Benchmark for C12H6N2S3 (P-1)

Volume: calculated: r2SCAN+rVV10 11.99 Å³/atom | expt.: 12.46 Å³/atom (150 K, diffraction)